Computed values

| Crystal | Symmetry | Case | experiment | Method | Average volume per atom [Å³/atom] |
|---|---|---|---|---|---|
| anhydrous magnesium chloride (MgCl₂) | No. 136 | - | MgCl2 (P-3m1): volume = 22.68 Å³/atom (diffraction) | MACE-MPA-0 (machine-learned potential) | 22 |
| AgIn | No. 221 | - | - | GGA-PBEsol | 20 |
| FePt3 | P4/mmm | +2.25% biaxial strain in the (001) plane | unstrained FePt3 (Pm-3m): volume = 14.42 Å³/atom (diffraction) | CHGNet 0.3.0 (machine-learned potential) | 15 |
| Fe3NiN | Pm-3m | at 1.5 GPa | - | MACE-MPA-0 (machine-learned potential) | 10 |
| LiAgO | No. 160 | - | - | MACE-MPA-0 (machine-learned potential) | 13 |
| SrLuAl₄Ge₄ | No. 10 | - | - | GGA-PBE | 22 |
| Ge₂As₂Te₅ | No. 164 | - | - | DFT-LDA | 26 |
| ordered Sr₀.₅Ca₀.₅SnO₃ | No. 225 | at 2.5 GPa | - | PET-OMAD-S (machine-learned potential) | 13 |